First-principles data

formula	space group	system	theory	remark	result	measured
trigonal CuInPd	P3m1	-	DFT (LDA)	-	heat of formation -0.27 eV per atom	-
orthorhombic O6Pb2TaY	Amm2	uniaxial [010] strain of +1.5%	DFT-PBE	-	cell volume per atom 16.3 Å3/atom	-
hexagonal AlInSb2	P-6m2	-	PET-OMat-S (machine-learned potential)	-	cell volume per atom 32.0 Å3/atom	-
tetragonal BaGe3O9Sr2	P4/mmm	-	DFT-r2SCAN	-	cell volume per atom 11.4 Å3/atom	-
orthorhombic O8TiVW2	Immm	+2.4% isotropic strain within the (001) plane	DFT-HSE06	not the ground state	largest single-site spin moment (m_max) 1.550 Bohr magnetons	-
orthorhombic HfO8Ti2Zr	C222	+1% isotropic strain within the (100) plane	DFT-r2SCAN	doubtful	average electron effective mass 0.86 m_e	-
Rb2S3	Cmc21	on the lattice of K2S3	DFT-r2SCAN	-	average electron effective mass 0.57 m_e	-
cubic CNb	-	-	rev-vdW-DF2	-	cell volume per atom 11.3 Å3/atom	volume 11.16 Å³/atom (diffraction)
hexagonal MoS4W	P-6m2	+2% isotropic strain within the (0001) plane	PET-MAD-S 1.6+D3(BJ) (machine-learned potential)	-	cell volume per atom 18.5 Å3/atom	-
orthorhombic MoW	Pmm2	uniaxial [010] strain of -2.4%	DFT-PBEsol	-	unit-cell parameter a 4.490 Å; unit-cell parameter b 4.339 Å; c-axis lattice parameter 6.315 Å; ρ 15.10 g/cc; mean nearest-neighbor separation 2.682 Å; minimum distance from W to its nearest neighbors 2.680 Å	-
mu-Nb6Fe7	R-3m	-	DFT-PBEsol	-	net magnetization 0.68 μB/atom	-
PtCoNi6	P4/mmm	-	DFT-PBEsol	-	heat of formation -0.02 eV per atom	-